Calculated properties

NbMo₂Se₄Te₂, neutral V_{Te} in a sheet, supercell size: 27 atoms, reference: pure elements / r2SCAN+SOC (remark: doubtful: it includes the strain energy of another functional's geometry) / formation energy E_f: 1.87 eV
Rh3CuZn2, (010) film, about 13 Å thick ({110} on the underlying cubic axes) / DFT (PBEsol) / cell parameter a: 4.193 Å / b lattice parameter: 5.893 Å / average nearest-neighbor distance: 2.551 Å / separation of the outermost nuclei along the surface normal: 10.85 Å
Ag₄Al₃ (Immm), neutral Nᵢ, 35-atom simulation cell, Ag-rich chemical potentials / PET-OMat-S (machine-learned potential) / formation energy E_f: -0.04 eV
Sc₆AgTe₂ (P6̄2m), (101̄0) slab, slab thickness = 13.5 Å / rev-vdW-DF2 / N(E) within ~0.2 eV of E_F: 1.345 states/eV per atom
Ga₂AlN₃ (C222₁), neutral Ga_{Al}, 48-atom host supercell / HISS / calculated maximum gap around the Fermi energy: 4.626 eV / calculated E_gap (HOMO-LUMO): 4.626 eV [expt.: Ga2AlN3 (alloy, P63mc): band gap 4.09 eV (film, photoluminescence peak)]
Ba₂Sr₂TiCoO₈ (Amm2) / PET-OMat-S (machine-learned potential) / K_0: 101 GPa
La₆AsP₂Te₃ (P1̄), Se_{P}, 1 in every 8 substituted / r2SCAN meta-GGA / N(E) within ~0.4 eV of E_F: 0.426 states/eV per atom
Mn₄CrO₈ (C2/m), Zn_{Mn} (site 2 of 3), 1 in every 8 substituted / HSE12s (remark: not the ground state) / total spin moment per cell: 31 μB / highest spin magnetic moment among all atomic sites: 4.413 μB
SrN₆ (Fddd), Si_{N} (3-fold site), 1 in every 36 substituted / r2SCAN meta-GGA / total spin moment per cell: 1 μB / highest spin magnetic moment among all atomic sites: 0.214 μB
ZrTi₂SnSe₈ (P2/m), freestanding sheet, 1 ML / HSE06+D3(BJ) / EA: 5.58 eV
BaPtPdIn2 (P4/nmm), neutral Ba interstitial, 30-atom cell / r2SCAN meta-GGA / largest displacement of a host atom: 1.311 Å
Cd3Hg2Te5 (Imm2), (100) surface, 9.2 Å film / PBEsol+D3 / ionisation energy: 5.20 eV
hawleyite (cadmium sulphide), Lu_{Cd}, 1 in every 16 substituted / PET-MAD-S 1.6 (machine-learned potential) / ΔE_sub: -2.64 eV
YbZn₂As₂ (P3̄m1), (112̄0) slab, slab thickness = 6.2 Å / r2SCAN meta-GGA (remark: doubtful) / ionisation energy: 3.67 eV
Mn2GeBr6 (C2/m), sheet, 2 layers / r2SCAN+rVV10 / electron effective mass: 1.28 m_0
ZrNbGa (P4/nmm) / r2SCAN meta-GGA / average volume per atom: 18.9 Å3/atom
MgRh₂Zn (P4/mmm), neutral Mg_{Zn}, supercell size: 32 atoms, reference: pure elements / r2SCAN meta-GGA / formation energy E_f: -0.03 eV
Zr₄InSiC₂ (P6̄m2), neutral Si_{In}, supercell size: 32 atoms, reference: pure elements / r2SCAN meta-GGA / formation energy E_f: 0.34 eV
HfCrPt₆ (P4/mmm), Y_{Hf}, 1 in every 4 substituted / PBEsol+DMFT / largest long-lived d-shell local moment in the paramagnetic state: 3.758 μB / maximum equal-time d-shell moment: 3.948 μB
Mn3Ge (P63/mmc), (10-11) surface, 9.0 Å film / HSE06 hybrid DFT / calculated band gap: 0.00 eV [expt.: bulk Mn3Ge (phase not stated): band gap 0 eV (a metal, no gap)]
NiAgCuAl₄ (Pm) / mBEEF / N(E) within ~0.4 eV of E_F: 0.335 states/eV per atom
SrPt₂Si (P6₂22) / PET-OMAD-S (machine-learned potential) / ΔE_f: -0.98 eV atom⁻¹
GaBNP, sheet / PBEsol+D3 / ionisation energy: 5.48 eV
Ir₂CuO₆ (P4₂/mnm), (100) slab, slab thickness = 4.5 Å / HSE06 hybrid DFT / work function φ: 6.73 eV